First-principles data

Crystal; Space group; Case; Method; Remark; Result; experiment
SrAgBiSe3; P21/m; neutral Se vacancy (VSe) (next to 1 Ag, 2 Bi and 3 Sr), 24-atom supercell; DD-r²SCANH+SOC; -; "calculated widest gap near the Fermi level 1.104 eV; calculated gap between filled and empty levels 1.104 eV"; -
Na5Co2S4Br; Imm2; -; r²SCAN0; -; "calculated widest gap near the Fermi level 4.682 eV; calculated gap between filled and empty levels 4.682 eV; largest spin moment on one atom 2.582 μB"; -
Rb3SbF6; R3; -; vdW-DF2; -; "calculated widest gap near the Fermi level 4.305 eV; calculated gap between filled and empty levels 4.305 eV"; -
2H-copper aluminum oxide; P63/mmc; -; DD-PBE0; -; "calculated widest gap near the Fermi level 3.606 eV; calculated gap between filled and empty levels 3.606 eV"; -
MgCdZn6O8; Pm; neutral O vacancy (VO) (site 1 of 8), 32-atom supercell; r²SCAN; -; "calculated widest gap near the Fermi level 1.616 eV; calculated gap between filled and empty levels 1.616 eV"; -
AlN (aluminum nitride); P42/mnm; Sc on the Al site (ScAl), 1 out of 32; evGW@r²SCAN; -; "calculated widest gap near the Fermi level 5.992 eV; calculated gap between filled and empty levels 5.992 eV"; undoped AlN (hexagonal, P63mc): band gap = 6.28 eV (0 K)
ZnFePO5; P-1; neutral O vacancy (VO) (site 2 of 5), 32-atom supercell; HISS; -; "calculated widest gap near the Fermi level 2.935 eV; calculated gap between filled and empty levels 2.935 eV; net spin moment of the cell 0.000 μB; largest spin moment on one atom 4.169 μB"; -
sinoite (disilicon dinitride oxide); -; Ru on the Si site (RuSi), dopant: Ru, 12.5%; HSE06; -; "calculated widest gap near the Fermi level 2.753 eV; calculated gap between filled and empty levels 2.753 eV"; -
Ba4As2ClI; P2/m; -; HSE06; -; "calculated widest gap near the Fermi level 1.786 eV; calculated gap between filled and empty levels 1.786 eV"; -
ScSeS; P-1; neutral Se vacancy (VSe), 36-atom supercell; GW (G0W0@r²SCAN); -; "calculated widest gap near the Fermi level 2.067 eV; calculated gap between filled and empty levels 2.067 eV"; -
stannite-type CuZn2InS4; -; Cd on the Zn site (CdZn), dopant: Cd, 25%; LDA; -; "calculated widest gap near the Fermi level 0.466 eV; calculated gap between filled and empty levels 0.466 eV"; -
Rb2TeBr4I2; I4/m; Se on the Br site (SeBr), 1 out of 20; HSE06; -; "calculated widest gap near the Fermi level 1.248 eV; calculated gap between filled and empty levels 1.039 eV; net spin moment of the cell 1 μB; largest spin moment on one atom 0.591 μB"; -
artroeite (H2PbAlO2F3); -; -; DSH; -; "calculated widest gap near the Fermi level 7.788 eV; calculated gap between filled and empty levels 7.788 eV"; -
Li2BaTiO4; I-42m; neutral O vacancy (VO), 32-atom supercell; HSE06; -; "calculated widest gap near the Fermi level 3.380 eV; calculated gap between filled and empty levels 2.486 eV"; -
Cs3SbTe3; R3m; Pb on the Sb site (PbSb), 1 out of 4; r²SCAN; -; "calculated widest gap near the Fermi level 1.005 eV; calculated gap between filled and empty levels 0.346 eV"; -
Cu3NbS2Te2; Cmm2; neutral Nb vacancy, 32-atom cell; Hartree-Fock; doubtful; calculated widest gap near the Fermi level 3.671 eV; -
cubic indium arsenide; F-43m; Ca on the In site (CaIn), 1 out of 16; HSE06; -; "calculated widest gap near the Fermi level 0.503 eV; calculated gap between filled and empty levels 0.000 eV"; undoped InAs (zinc blende, F-43m): band gap = 0.36 eV
6H-zinc sulfide; P63mc; Rh on the Zn site (RhZn) (site 2 of 3), 1 out of 18; HSE06; -; "calculated widest gap near the Fermi level 1.788 eV; calculated gap between filled and empty levels 1.788 eV; net spin moment of the cell 3 μB; largest spin moment on one atom 1.912 μB"; undoped ZnS (6H, P63mc): band gap = 3.84 eV
M-yttrium tantalate; C2/c; Lu on the Y site (LuY), 1 out of 4; SOGGA11-X; -; "calculated widest gap near the Fermi level 7.923 eV; calculated gap between filled and empty levels 7.923 eV"; undoped YTaO4 (C2/c): optical gap = 5.0 eV (single crystal, absorption edge from Tauc plots of polarized transmittance)
CaSnN2; I-42d; -; HSE06; -; "calculated widest gap near the Fermi level 2.339 eV; calculated gap between filled and empty levels 2.339 eV"; CaSnN2 (R-3m): band gap = 2.3 eV (UV-vis diffuse reflectance)
La3Cu3Sb4; I-43d; -; r²SCAN+D3(BJ)-ATM; -; "calculated widest gap near the Fermi level 0.414 eV; calculated gap between filled and empty levels 0.414 eV"; -
InAl5As6; P-4m2; -; HSE06; -; "calculated widest gap near the Fermi level 2.056 eV; calculated gap between filled and empty levels 2.056 eV"; -
SnSiO4; Cmmm; Ge on the Sn site (GeSn), 1 out of 4; TASK; -; "calculated widest gap near the Fermi level 4.347 eV; calculated gap between filled and empty levels 4.347 eV"; -
cubic spinel germanium nitride; -; -; LC-ωPBE; -; "calculated widest gap near the Fermi level 8.531 eV; calculated gap between filled and empty levels 8.531 eV"; -